Simulation summary

We ran r²SCANh on Cd substituting for Zn (next to 3 S and 1 Se) in Zn3S2Se (space group P63mc) (1 in 24) and found that its calculated widest band gap in the vicinity of the Fermi level is 2.796 eV and its calculated E<sub>gap</sub> (HOMO-LUMO) is 2.796 eV. We ran PBE0 on Sc substituting for Mg in wolframite-type MgWO4 (space group P2/c) (1 in 4) and found that its calculated widest band gap in the vicinity of the Fermi level is 3.942 eV, its calculated E<sub>gap</sub> (HOMO-LUMO) is 1.380 eV, its net μ<sub>spin</sub> per cell is 1 Bohr magnetons and its largest single-site spin moment (m<sub>max</sub>) is 0.583 Bohr magnetons. Experiment gives undoped MgWO4 (wolframite, monoclinic, P2/c) a band gap of 4.06 eV.